Computed values

Q: What does r2SCAN-L give for Hg2Pd4Mg3 in P-3m1?
A: The volume is 17.3 Å³/atom.

Q: What does MACE-MPA-0 (machine-learned potential) give for IrRu3WSi5 in P4mm?
A: The volume is 13.0 Å³/atom.

Q: What does DFT-PBEsol give for Cu4TeSeS6 in P1 (remark: doubtful: it relaxed to a cell whose proportions differ from the given one's by over 8%)?
A: The volume is 18.8 Å³/atom.

Q: What does r2SCAN+rVV10 give for MgCoNi3O8 in R-3m (+1.5% biaxial strain in the (11-20) plane)?
A: The volume is 10.1 Å³/atom.

Task: estimate the DFT-r2SCAN result for WMoHf2O10 in Pm (+1% biaxial strain parallel to (001)).
Answer: volume 13.0 Å³/atom

Q: What does DFT-PBEsol give for In2Ir in Fddd (+3% biaxial strain parallel to (001))?
A: The volume is 20.3 Å³/atom.

Task: estimate the DFT-r2SCAN result for Ga2In3AsSb4 in R3m (+1% biaxial strain parallel to (0001)).
Answer: volume 31.8 Å³/atom

Q: What does PET-MAD-S 1.6 (machine-learned potential) give for AlGaAu2Y in P4/nmm (+1.6% biaxial strain parallel to (001))?
A: The volume is 19.7 Å³/atom.

Task: estimate the PET-OMAD-S (machine-learned potential) result for Sb2Ga3P4As in R3m.
Answer: volume 24.1 Å³/atom

Q: What does DFT-r2SCAN give for Ti6Al3C2N in P6322 (+1.5% biaxial strain in the (0001) plane)?
A: The volume is 13.9 Å³/atom.

Task: estimate the MACE-MPA-0 (machine-learned potential) result for Ni4Ag3In3 in P2/m.
Answer: volume 17.4 Å³/atom

Experimentally, unstrained CdAl2Se4 (I-4) has a volume of 25.20 Å³/atom (diffraction).
Q: What does DFT-PBEsol give for thiogallate-type cadmium aluminum selenide (+0.8% biaxial strain parallel to (001))?
A: The volume is 25.5 Å³/atom.

In experiments on unstrained TiSe2 (P-3m1), the volume is 21.80 Å³/atom (diffraction).
Task: estimate the DFT (LDA) result for 1T-TiSe2 in P-3m1 (+1.5% uniaxial strain along [11-20]).
Answer: volume 20.5 Å³/atom

Task: estimate the SevenNet-0 (machine-learned potential) result for TaYZnSrO6 in F-43m.
Answer: volume 12.8 Å³/atom

Q: What does HSEsol give for LaSH in P-6m2?
A: The volume is 17.7 Å³/atom.

Task: estimate the MACE-MPA-0 (machine-learned potential) result for GaHgC4N4S4 in I-4 (remark: doubtful: it relaxed to a cell whose proportions differ from the given one's by over 8%).
Answer: volume 23.6 Å³/atom

Task: estimate the DFT-HSE06 result for AlNi12P3 in P4/mmm (pressure: 6 GPa).
Answer: volume 10.1 Å³/atom

Q: What does DFT-PBEsol give for Ga4BAs4Sb in R3m?
A: The volume is 22.0 Å³/atom.

Task: estimate the PET-OMat-S (machine-learned potential) result for Co2RuNb in Amm2.
Answer: volume 13.1 Å³/atom

When C34H44 (P-1) is measured, the volume is 8.63 Å³/atom (223 K, diffraction).
Q: What does HSE06+D3 give for C34H44 in P-1?
A: The volume is 8.2 Å³/atom.

Q: What does DFT (LDA) give for Hf2Si in I4/mcm?
A: The volume is 17.7 Å³/atom.

Q: What does DFT-r2SCAN give for Ru5Ir in Cmmm (-3% biaxial strain parallel to (001))?
A: The volume is 13.3 Å³/atom.

Q: What does PET-OMat-S (machine-learned potential) give for Bi4Nb4Cd3Mg in Amm2?
A: The volume is 23.8 Å³/atom.

Q: What does DFT-r2SCAN give for AlIn2P3 in I4/mmm?
A: The volume is 19.3 Å³/atom.